How well do first-principles methods describe perovskite KCoF3?

Volume
- calculated, revPBE: 14.61 Å³/atom
- calculated, DFT-r2SCAN: 13.3 Å³/atom
- calculated, vdW-DF2: 14.35 Å³/atom
- calculated, rVV10: 13.67 Å³/atom
- calculated, PBE+U: 14.16 Å³/atom
- calculated, DFT-HSE06: 13.63 Å³/atom
- calculated, vdW-DF3-opt2: 13.32 Å³/atom
- calculated, DFT-PBE: 13.78 Å³/atom
- calculated, PBE0: 13.61 Å³/atom
- calculated, DFT-PBEsol: 13.01 Å³/atom
- calculated, revTPSS: 13.55 Å³/atom
- calculated, revPBE+D3: 14.02 Å³/atom
- calculated, DFT (LDA): 12.25 Å³/atom
- calculated, BLYP: 14.34 Å³/atom
- measured: 13.49 Å³/atom (diffraction)

Static dielectric constant
- calculated, PBE+D3: 8.56
- calculated, r2SCAN+U, with HSE06's ε∞: 7.11
- calculated, r2SCAN, with PBEsol+U's ε∞: 7.28
- calculated, RPBE: 10.1
- calculated, r2SCAN+D4, with PBEsol+U's ε∞: 7.2
- calculated, PBE+U: 8.85
- calculated, r2SCAN+D3, with PBEsol+U's ε∞: 7.09
- calculated, revPBE+D3: 8.63
- calculated, r2SCAN+U and HSE06: 7.12
- calculated, DFT-PBE: 9.13
- calculated, BLYP: 9.68
- calculated, r2SCAN+rVV10, with PBEsol+U's ε∞: 6.97
- measured: 7.04 (capacitance at 100 kHz)
- measured: 7.01 (infrared reflectivity fit)

Debye temperature
- calculated, r2SCAN+U: 449 K
- measured: 438.4 K (cubic perovskite, 298 K, from elastic constants, from Hill-average sound velocities, ultrasonic pulse)
- measured: 439 K (cubic perovskite, 298 K, from elastic constants, from Hill-average sound velocities, ultrasonic pulse)
- measured: 435 K (295 K, from elastic constants, VRH average of room-temperature elastic constants of Rousseau et al.)